Computed values

Q: What does PET-MAD-S 1.6 (machine-learned potential) give for TaNb<sub>5</sub> [P2/m, no. 10]?
A: The lowest zone-center optical phonon frequency (negative if imaginary) is 64.46 1/cm.

Q: What does rev-vdW-DF2 give for h-BN [P63/mmc] (-0.75% biaxial strain in the (0001) plane)?
A: The strain energy is 3.607 meV atom⁻¹ and the average in-plane normal stress (+ tensile, − compressive) is -8.428 GPa.

Q: What does DFT (PBEsol) give for Ca<sub>3</sub>Zn<sub>4</sub>As<sub>4</sub> [Immm, no. 71] (external pressure of 5 GPa)?
A: The computed bandgap is 0.00 eV.

Q: What does DFT (PBEsol) give for SiGe<sub>7</sub> [P3m1, no. 156] (-3% [0001] uniaxial strain)?
A: The volume per atom is 22.1 Å^3/atom.

Q: What does DFT (r2SCAN) give for Cu<sub>4</sub>GaTaO<sub>8</sub> [I-4m2, no. 119]?
A: The maximum site-projected spin moment is 0.671 μB.

Q: What does PBE+D3(BJ) give for montroydite (mercury oxide) [Pnma, no. 62] (shear strain of +2.25% between the [001] and [100] directions) (remark: doubtful)?
A: The low-frequency dielectric constant is 11.7.
As measured, unstrained HgO (yellow, Pnma) has a static permittivity of 9.4 (298 K, at 100 kHz).

Task: estimate the DFT (r2SCAN) result for D03 Fe<sub>3</sub>Ni.
Answer: net magnetization 2.30 Bohr magnetons per atom

Task: estimate the PET-OMat-S (machine-learned potential) result for wurtzite ZnS [P63mc] (+1% biaxial strain in the (0001) plane).
Answer: strain energy 1.896 meV atom⁻¹ and average in-plane normal stress (+ tensile, − compressive) 1.471 GPa

Task: estimate the DFT (PBE) result for PbAs<sub>2</sub>S<sub>4</sub> [Pnma, no. 62] (external pressure of 6 GPa).
Answer: cell parameter a 8.684 angstrom, lattice constant b 3.676 angstrom, c-axis length 17.73 angstrom, D<sub>calc</sub> 5.694 g/cm³, nearest-neighbor distance averaged over all atoms 2.445 angstrom and shortest As–neighbor distance in the first coordination shell 2.289 angstrom
Experiment gives PbAs2S4 (Pnma) a = 7.89, b = 4.19, c = 19.62 Å (diffraction, on the paper's own axes). Experiment gives PbAs2S4 (sartorite, P21/c) at ambient pressure a density of 5.1 g/cm³ (directly measured, natural mineral).

Q: What does MACE-MPA-0 (machine-learned potential) give for MgCdAl<sub>4</sub>O<sub>8</sub> [F-43m, no. 216]?
A: The compression modulus is 175 GPa.

Task: estimate the RPBE result for ScSi<sub>2</sub>NbO<sub>8</sub> [I-4m2, no. 119] (remark: doubtful: it includes the strain energy of another functional's geometry).
Answer: ΔH<sub>f</sub> -2.65 eV atom⁻¹

Q: What does TPSS give for Ta<sub>2</sub>SSe<sub>3</sub> [R3m, no. 160] (remark: doubtful: the average over energy may be far from the value at the Fermi level itself, and can even change the other way)?
A: The DOS within ~0.4 eV of E<sub>F</sub> is 0.617 states/eV per atom.